Simulation summary

orpiment (As2S3) by vdW-DF-cx → formation energy from the elements -0.16 eV/atom [measured: formation enthalpy = -92 kJ/mol (with the value derived for the crystal, at 298 K, by fluorine combustion calorimetry)]
CsGdHgSe3 [Cmcm] by BEEF-vdW → formation energy from the elements -1.23 eV/atom
CdCl2-type NiCl2 by LAK → formation energy from the elements -1.31 eV/atom [measured: formation enthalpy = -75 kcal/mol (298 K)]
BaSn2S5 [Pccn] by r2SCAN0 → formation energy from the elements -1.05 eV/atom
otavite (CdCO3) by r2SCAN → formation energy from the elements -1.50 eV/atom [measured: formation enthalpy = -750.6 kJ/mol]
wolframite InTaO4 by HSE06+D3 → formation energy from the elements -2.46 eV/atom
gamma′-Fe4N [Pm-3m] by r2SCAN → formation energy from the elements -0.06 eV/atom [measured: formation enthalpy = -11.088 kJ/mol (298 K)]
rock salt YSb [Fm-3m] by PBE+D3 → formation energy from the elements -1.21 eV/atom [measured: formation enthalpy = -50 kcal/mol (NaCl type)]